First-principles data

Crystal  Space group  expt.  Theory  Remark  Formation energy [eV atom⁻¹]
In₂SbAs  P4̄m2, No. 115  -  DFT-r2SCAN  -  -0.29
KNa₄Cl₅  Immm, No. 71  -  PET-OMat-S (machine-learned potential)  -  -1.97
NiSi₂P₃  Cm, No. 8  -  DFT-r2SCAN  -  -0.27
ZrTe₂  R3̄m, No. 166  ZrTe2 (P-3m1): formation enthalpy -294.1 kJ/mol (powder, 298.15 K, fluorine combustion calorimetry)  SCAN+rVV10  -  -0.95
InB₆Sb₇  R3, No. 146  -  DFT (LDA)  -  0.41
Rb2Ag2HfO4  C222  -  MACE-MPA-0 (machine-learned potential)  -  -1.57
NiAgIn₂  P2₁/m, No. 11  -  DFT-PBEsol  -  -0.01
IrRhPt₄Al₈  P2/m, No. 10  -  SCAN  doubtful: it includes the strain energy of another functional's geometry  -1.28
Hf3Pd2Sn3  P-62m  -  r2SCAN+SOC  -  -0.51
MgAu₂SnSe₄  I4̄, No. 82  -  r2SCAN+SOC  -  -0.42
Ga2AlSb2As  C2221  -  DFT (LDA)  doubtful: it includes the strain energy of another functional's geometry  -0.21
HfMn₄Zn  F4̄3m, No. 216  -  DFT-r2SCAN  -  0.23